Calculated properties

AuSbAs2 (R3m, no. 160) was studied in hybrid DFT (HSE06), where its theoretical E_gap with SO coupling equals 0.00 eV. Within DFT (r2SCAN), scheelite-type LuVO4 (I41/a) is found to have a shear modulus of 66.9 GPa, a tensile modulus of 177 GPa, a transverse contraction ratio of 0.32, a crystal density of 7.09 g/cm³, a bulk modulus (K) of 164 GPa and a universal anisotropy of 0.44. Experimentally, LuVO4 (I41/amd) has a bulk modulus of 147 GPa (powder, high-pressure X-ray diffraction in methanol-ethanol). Experimentally, LuVO4 (zircon-type, I41/amd) has a density of 6.266 g/cm³ (single crystal, 296 K, X-ray density, single-crystal X-ray diffraction). Within DFT (r2SCAN), MoNb2Ta (F-43m, no. 216) is found to have a volume of 17 Å^3/atom. CaLa2Pt9 (R-3m) was studied in DFT (r2SCAN), where its ωp equals 3.18 eV, its Fermi-surface rms average of vF equals 3.31 ×10⁵ m/s, its ρλ equals 18.2 ×10⁻¹⁶ Ω m², its lowest free-carrier plasma energy equals 2.26 eV, its largest principal plasma frequency equals 3.55 eV and its figure of merit ρλ along the optimal transport axis equals 14.9 ×10⁻¹⁶ Ω m². Within DFT (r2SCAN), Pt2RuCr (P4/mmm, no. 123) is found to have a DOS at the Fermi level of 1.02 per eV per atom. Within DFT (r2SCAN), CdSm2Ge2 (P4/mbm, no. 127) is found to have a Sm 5d electron count per atom (filled states) of 2.3, an occupied Sm 5d band center relative to the Fermi level of -2.16 eV, a Cd 4d electron count per atom (filled states) of 9.9, an occupied Cd 4d band center relative to the Fermi level of -9.08 eV, a Ge 4s electron count per atom (filled states) of 1.4 and an occupied Ge 4s band center relative to the Fermi level of -8.70 eV. Within DFT (r2SCAN), GaHf2N (R-3m, no. 166) is found to have a theoretical E_gap with SO coupling of 0.00 eV. Within DFT (r2SCAN), IrCo4 (Imma, no. 74) is found to have an absolute local spin moment on Co including SOC of 2.03 μB, an absolute local spin moment on Ir including SOC of 0.73 μB and a net spin magnetic moment including spin–orbit interaction of 8.33 μB per formula unit. Within DFT (r2SCAN), Pt2VTa (P4/mmm, no. 123) is found to have an imaginary dielectric function ε2 (interband only) at 3 eV of 17 and an imaginary dielectric function ε2 (interband only) at 5 eV of 11. Within DFT (r2SCAN), U2BiN2 (I4/mmm, no. 139) is found to have an imaginary dielectric function ε2 (interband only) at 0.5 eV of 20, an imaginary dielectric function ε2 (interband only) at 0.75 eV of 18, an imaginary dielectric function ε2 (interband only) at 1 eV of 21, an imaginary dielectric function ε2 (interband only) at 1.25 eV of 16, an imaginary dielectric function ε2 (interband only) at 1.5 eV of 13 and an imaginary dielectric function ε2 (interband only) at 2 eV of 14. Within r2SCAN+rVV10, C12H22N10O8 (P-1, no. 2) is found to have an elastic constant C44 of 5.7 GPa, an elastic constant C55 of 8.6 GPa, an elastic constant C66 of 14.7 GPa, an elastic constant C14 of 0.5 GPa, an elastic constant C15 of 7.0 GPa and an elastic constant C16 of 4.6 GPa. inverse spinel Al2NiO4 (Imma, no. 74) was studied in GW (G0W0 from r2SCAN), where its quasiparticle residue at the top of the valence band equals 0.72 and its renormalisation factor Z at the conduction-band minimum equals 0.70.